Computed values

## Pt3Ni5Ge3Si5 [Pm], +0.5% biaxial strain in the (001) plane
SevenNet-l3i5 (machine-learned potential) results
strain energy per atom: 0.326 meV atom⁻¹
mean in-plane stress (negative in compression): 0.759 GPa

## CeO2 [P42/mnm]
MACE-MPA-0 (machine-learned potential) results
volume: 16 Å³ per atom
experiment: CeO2 (Fm-3m): volume = 13.18 Å³/atom (298 K, diffraction)